{"formula": "tetragonal thallium indium diselenide", "sg": "#140", "xc": "r²SCANh", "calculated direct band gap [eV]": 1.45, "measured": "smallest direct gap 1.36 eV (TlSe type, single crystal, forbidden direct transition fit, optical absorption)"}
{"formula": "YbFe2O4", "sg": "#166", "xc": "B3LYP", "volume [A^3/atom]": 12.5, "measured": "volume 12.33 Å³/atom (diffraction)"}
{"formula": "LiZnP", "sg": "F-43m", "case": "on the r2SCAN structure", "xc": "DD-RSH-CAM with spin-orbit coupling", "calculated energy gap [eV]": 1.97, "measured": "band gap 2.04 eV (half-Heusler)"}
{"formula": "rock salt manganese(II) oxide", "xc": "revTPSS", "Mn spin moment [Bohr magnetons]": 4.05, "measured": "ordered moment 5 μB (for Mn, neutron diffraction)"}
{"formula": "gamma′-Ni3Al", "sg": "Pm-3m", "xc": "B3LYP", "Debye temperature θ_D [K]": 490, "measured": "Debye temperature 438 K (single crystal, from elastic constants, from elastic moduli, Leibfried method)"}
{"formula": "Ti4Ni2O", "sg": "Fd-3m", "xc": "HSEsol", "a-axis length [angstrom]": 11.167, "measured": "a = 11.3 Å (E9_3)"}
{"formula": "Fe2B2O5 (iron pyroborate)", "sg": "#2", "xc": "rVV10", "remark": "in its own antiferromagnetic order", "net spin moment [Bohr magnetons per atom]": 0.00}
{"formula": "cubic CaTiO3", "sg": "Pm-3m", "xc": "LDA", "a-axis length [angstrom]": 3.804, "measured": "a = 3.81 Å (E2_1 (perovskite type))"}
{"formula": "galena (PbS)", "sg": "Fm-3m", "xc": "revPBE", "longitudinal velocity of sound [km/s]": 3.49, "transverse sound velocity v_t [km/s]": 2.01, "Debye temperature θ_D [K]": 215, "measured": "longitudinal speed of sound 3.649 km/s (295 K, Voigt-Reuss-Hill average of measured elastic constants), transverse speed of sound 1900 m/s, or 1.9 km/s (300 K, ultrasonic pulse-echo), Debye temperature 228 K"}
{"formula": "orthorhombic praseodymium scandate", "xc": "GGA-PBEsol", "remark": "4f levels left out", "calculated energy gap [eV]": 4.34, "measured": "band gap 4.74 eV"}
{"formula": "ScOs2", "sg": "#194", "xc": "GGA-PBEsol", "net spin moment [Bohr magnetons per atom]": 0.00}
{"formula": "CsCl-type TmCd", "xc": "MS2", "isotropic shear modulus [GPa]": 31.3, "E_iso [GPa]": 81.6, "isotropic Poisson ratio ν": 0.302, "elastic tensor component C11 [GPa]": 88.3, "elastic tensor component C12 [GPa]": 59.0, "elastic tensor component C13 [GPa]": 59.0}
{"formula": "cubic zinc selenide", "xc": "revPBE+D3", "electronic contribution to the dielectric constant": 7.03, "measured": "electronic permittivity 5.9"}
{"formula": "siderite (iron carbonate)", "xc": "GGA-PBE", "remark": "in its own antiferromagnetic order", "net spin moment [Bohr magnetons per atom]": 0.00}
{"formula": "antifluorite diberyllium boride", "sg": "#225", "xc": "r²SCAN, at 300 K with vibrations", "volume [A^3/atom]": 8.1, "measured": "volume 8.49 Å³/atom (diffraction)"}
{"formula": "trigonal selenium", "xc": "r²SCAN0", "total (electronic + ionic) dielectric constant": 5.8, "measured": "static permittivity 8.5 (trigonal)"}
{"formula": "Ba3Ta2Se9", "sg": "P21/c", "xc": "GGA-PBEsol", "a-axis length [angstrom]": 7.249, "b-axis lattice constant [angstrom]": 12.330, "c-axis lattice parameter [angstrom]": 17.443, "angle between the a and c axes [°]": 97.31, "measured": "a = 7.358, b = 12.374, c = 17.593 Å (monoclinic Ba3TM2Se9 type, 273 K, single-crystal XRD, on the paper's own axes)"}
{"formula": "LuSi (lutetium monosilicide)", "sg": "#63", "xc": "HSEsol", "volume [A^3/atom]": 19.6}
{"formula": "CuF (copper(I) fluoride)", "sg": "#216", "xc": "PBE0", "a-axis length [angstrom]": 4.864}
{"formula": "MgBr2 (magnesium bromide)", "sg": "#164", "xc": "rev-vdW-DF2", "a-axis length [angstrom]": 3.847, "c-axis lattice parameter [angstrom]": 6.260, "measured": "a = 3.822, c = 6.269 Å (hexagonal)"}
{"formula": "chiral clathrate Ba6Ge25", "xc": "RPBE", "formation enthalpy [eV atom⁻¹]": -0.27}
{"formula": "orthorhombic lanthanum gallate", "xc": "revPBE+D3", "formation enthalpy [eV atom⁻¹]": -2.69}
{"formula": "GaBr3 (gallium tribromide)", "sg": "#14", "xc": "r²SCAN+D4", "volume [A^3/atom]": 32.6, "measured": "volume 32.76 Å³/atom (diffraction)"}
{"formula": "kamiokite (Fe2Mo3O8)", "xc": "vdW-DF3-opt2", "a-axis length [angstrom]": 5.785, "c-axis lattice parameter [angstrom]": 9.821, "measured": "a = 5.782, c = 10.07 Å (single crystal, 300 K, synchrotron single-crystal XRD)"}
{"formula": "tetragonal Heusler Rh2FeSn", "xc": "GGA-PBE", "Rh spin moment [Bohr magnetons]": 0.40, "Fe spin moment [Bohr magnetons]": 3.16}
{"formula": "TbMnO3", "sg": "Pnma", "xc": "r²SCAN0", "a-axis length [angstrom]": 5.829, "b-axis lattice constant [angstrom]": 7.334, "c-axis lattice parameter [angstrom]": 5.259, "measured": "a = 5.293, b = 5.838, c = 7.403 Å (orthorhombic distorted perovskite, 300 K, Pbnm setting, diffraction, on the paper's own axes)"}
{"formula": "B2 nitinol", "xc": "RPBE", "elastic tensor component C33 [GPa]": 170, "elastic tensor component C44 [GPa]": 47.1, "elastic tensor component C66 [GPa]": 47.1, "measured": "C44 40 GPa (B2)"}
{"formula": "2-manganese tetraphosphide", "sg": "#2", "xc": "GGA-PBEsol", "b-axis lattice constant [angstrom]": 5.773, "c-axis lattice parameter [angstrom]": 5.810, "α [°]": 107.38, "angle between the a and c axes [°]": 115.89, "lattice angle γ [°]": 93.90, "measured": "a = 5.861, b = 5.104, c = 5.836 Å (diffraction, on the paper's own axes)"}
{"formula": "CsErZnSe3", "sg": "#63", "xc": "r²SCAN+D3", "formation enthalpy [eV atom⁻¹]": -1.66}
{"formula": "orthorhombic calcium hydride", "xc": "optB88-vdW", "a-axis length [angstrom]": 5.854, "b-axis lattice constant [angstrom]": 3.536, "c-axis lattice parameter [angstrom]": 6.740, "measured": "a = 5.995, b = 3.598, c = 6.806 Å (293 K, diffraction, on the paper's own axes)"}
{"formula": "O'3-sodium nickel oxide", "sg": "#12", "xc": "r²SCANh", "calculated direct band gap [eV]": 1.93}
{"formula": "sigma-phase Ta2Al", "xc": "HSEsol", "formation enthalpy [eV atom⁻¹]": -0.32, "measured": "formation enthalpy -34.2 kJ/mol (298 K, Knudsen effusion mass spectrometry)"}